Calculated properties

Formula	Symmetry	Case	Theory	Remark	Result	experiment
ordered Hg<sub>0.125</sub>Zn<sub>0.875</sub>S<sub>0.75</sub>Se<sub>0.25</sub>	P3m1	-	r2SCAN	-	formation energy -0.84 eV/atom	-
ordered Sc<sub>0.5</sub>Al<sub>0.5</sub>N	P-4m2	4 GPa	PET-MAD-S 1.6 (machine-learned potential)	-	mean lattice thermal conductivity at 300 K 94.23 W/(m K); lattice thermal conductivity across the c axis at 300 K 107.1 W/(m K); lattice thermal conductivity along the c axis at 300 K 68.47 W/(m K); mean lattice thermal conductivity at 300 K with a single isotope of each element 94.30 W/(m K)	-
intermetallic ZrZn<sub>2</sub>Ga	Fm-3m	-	rev-vdW-DF2	-	formation energy -0.05 eV/atom	-
vanadium platinum germanide VPtGe	P2<sub>1</sub>/m	ε<sub>biax</sub> = +1.5% in the (100) plane	r2SCAN	-	lattice constant a 3.939 Å; lattice constant b 3.472 Å; lattice constant c 6.542 Å; density 12.03 g/cm³; mean distance to the nearest neighbour 2.575 Å; shortest distance from V to its first shell of neighbours 2.618 Å	-
ordered Ga<sub>0.5</sub>Al<sub>0.5</sub>N	P4/mmm	ε_[100] = +3%, uniaxial	PBEsol	-	lowest optical phonon at the zone centre (negative if imaginary) 201.3 cm⁻¹; mean electronic relative permittivity 6.663; mean lattice thermal conductivity at 300 K 17.18 W/(m K); lattice thermal conductivity across the c axis at 300 K 17.26 W/(m K); lattice thermal conductivity along the c axis at 300 K 17.02 W/(m K); mean lattice thermal conductivity at 300 K with a single isotope of each element 17.26 W/(m K)	Ga0.5Al0.5N (alloy, P63mc): electronic permittivity 4.4 (film, in the basal plane, infrared ellipsometry)
ordered Ba<sub>0.5</sub>Sr<sub>0.5</sub>O<sub>2</sub>	Pmmm	(1,1) superlattice	r2SCAN	-	calculated band gap 2.19 eV	-
intermetallic V<sub>3</sub>Ir<sub>5</sub>	Amm2	-	MACE-MPA-0 (machine-learned potential)	-	lowest optical phonon at the zone centre (negative if imaginary) 88.35 cm⁻¹	-
intermetallic Sc<sub>3</sub>Pd<sub>2</sub>Ni	P4/mmm	-3% [110] uniaxial strain, lateral dimensions fixed	HSE06	doubtful	energy relative to the unstrained cell 9.036 meV/atom	-
intermetallic ZnPtAl<sub>5</sub>	P4/mmm	-	HISS	doubtful: the k-mesh, or the interpolation on it, may be too coarse	density of states within about 0.2 eV of the Fermi level 0.364 states/eV per atom	-
intermetallic NbAl	P4/nmm	-	HSE12s+SOC	-	density of states within about 0.2 eV of the Fermi level 0.547 states/eV per atom; mean Fermi velocity 4.951 10⁵ m/s	-
Ag2AcScSe4	P2/m	-	PBEsol	-	volume 24.0 Å³/atom	-
Ba2TiSnO6	Amm2	-	PBEsol	-	shear modulus (Hill average) 88.23 GPa; Young's modulus (Hill average) 217.7 GPa; Poisson's ratio (Hill average) 0.234; longitudinal speed of sound in a polycrystal 6.184 km/s; transverse speed of sound in a polycrystal 3.646 km/s	-
Li2ScTlS2Se2	P1	-2.25% uniaxial strain along [010]	r2SCAN	without LO-TO splitting	highest zone-center phonon frequency 359 cm-1	-
B<sub>2</sub>Al<sub>4</sub>P<sub>5</sub>As	P3m1	(0001) in-plane biaxial strain of +1.5%, no out-of-plane cell relaxation	PBEsol	without LO-TO splitting	highest zone-center phonon frequency 698 cm-1	-
LaNiZnGe2	I-4m2	-	AM05	-	density of states within about 0.2 eV of the Fermi level 0.286 states/eV per atom	-
scandium yttrium oxide ScYO<sub>3</sub>	R-3	lattice fixed to that of ScInO<sub>3</sub>	GW (G₀W₀@r²SCAN)	-	calculated band gap 6.57 eV	ScYO3 (phase not stated): band gap 5.8 eV (film, co-sputtered on Ge)
InAl<sub>2</sub>P<sub>2</sub>N	Imm2	-	r2SCAN	-	density 3.710 g/cm³; mean distance to the nearest neighbour 2.098 Å; lattice constant a 3.770 Å; lattice constant b 11.06 Å; lattice constant c 5.254 Å; mean distance from the N site to its 4 nearest neighbours 2.068 Å	-
hexagonal ZnTe	P6<sub>3</sub>mc	-	PET-MAD-S 1.6 (machine-learned potential)	-	volume 28.5 Å³/atom	volume 27.59 Å³/atom (diffraction)
tantalum ruthenium silicide TaRu<sub>3</sub>Si<sub>2</sub>	P4/mmm	-	TPSS	-	formation energy -0.61 eV/atom	-
Mg2Cd2Hg2TeS5	C2	+3% uniaxial strain along [010]	r2SCAN	without LO-TO splitting	highest zone-center phonon frequency 340 cm-1	-
W4SeTe7	Cm	-0.8% uniaxial strain along [001]	rVV10	-	lowest optical phonon at the zone centre (negative if imaginary) 20.50 cm⁻¹	-
intermetallic IrNiSn<sub>4</sub>	P4/mmm	lattice fixed to that of CoNiSn<sub>4</sub>	PBEsol	-	phonon-limited resistivity at 300 K 10.2 μΩ cm	-
Zr2RuSi2	Immm	-	HSE06	-	calculated band gap 0.00 eV	-
W2RuCu	Cmmm	on the lattice of W2RuPt	PBEsol	doubtful	mean Fermi velocity 4.583 10⁵ m/s	-